Computed values

We ran an optimally tuned hybrid (PBE-based) on hieratite (potassium hexafluorosilicate) and found that its theoretical difference between the minimum direct gap and the fundamental gap with the optimally tuned hybrid functional is 0.00 eV, its tuned short-range exact-exchange admixture is 49.7 % and its spread of the WF selected for tuning is 3.37 Å².

When K35F37 (space group P-1) is calculated with r2SCAN+rVV10, the G is 17 GPa and the tensile modulus is 43 GPa.

When BC4N4Rh (space group #38) is calculated with r2SCAN, the crystallographic density Dx is 3.01 g cm⁻³, the energy above the convex hull of competing phases is 485 meV/atom and the cohesive energy of the solid is 5.92 eV/atom.

When antifluorite rubidium selenide (space group #225) is calculated with AFQMC on cohesion (against r2SCAN+rVV10), the AFQMC correction to E_coh is -0.05 eV/atom.

When SbS24I3 (space group R3m) is calculated with r2SCAN+D4, the magnetization M is 0.00 Bohr magnetons per atom.

When manganese orthogermanate (space group #82) is calculated with r2SCAN+U, the formation energy from the elements is -1.93 eV/atom.

When KPt2As2 (potassium platinum arsenide) (space group #139) (spin polarization neglected) is calculated with r2SCAN, the crystallographic density Dx is 9.64 g cm⁻³, the cohesive energy of the solid is 4.03 eV/atom and the density of states at the Fermi energy is 0.66 per eV per atom.

When Li2FeVO4 (lithium iron vanadium oxide) (space group #8) is calculated with r2SCAN, the magnetization M is 0.00 Bohr magnetons per atom.

When Mn2F7 (manganese fluoride) (space group #2) is calculated with r2SCAN+rVV10, the magnetization M is 0.00 Bohr magnetons per atom.

We ran PBEsol+DMFT at 600 K on RbFeN2 (rubidium iron nitride) (space group #227) (double counting: following, kelvin: 600) and found that its magnetic-ion contribution to the states at the poorer edge of the DMFT gap (0 if there is no gap or a wide band sets it) is 0.0 % and its DMFT lasting moment m averaged over the Fe sites is 0.2 μ_B.

When KBe2ReN4 (space group P3) is calculated with r2SCAN+rVV10, the magnetization M is 0.00 Bohr magnetons per atom.

When Ni2TiGe (space group Fm-3m) is calculated with r2SCAN, the atomic volume is 12.4 Å³ per atom.

When cubic zirconium monophosphide is calculated with r2SCAN, the atomic volume is 18.5 Å³ per atom. When it is measured, the volume is 18.30 Å³/atom (diffraction).

We ran r2SCAN on the Mn-Pd-Ga compound MnPdGa4 (space group #139) and found that its atomic volume is 17.0 Å³ per atom.

When CeNiSi2 (space group Cmcm) is calculated with r2SCAN, the theoretical energy band gap is 0.00 eV. Experiment gives CeNiSi2 (Cmcm) a band gap of 0 eV (a metal, no gap).

When SrCrO2 (space group P4/mmm) is calculated with PBE0, the formation energy from the elements is -2.45 eV/atom.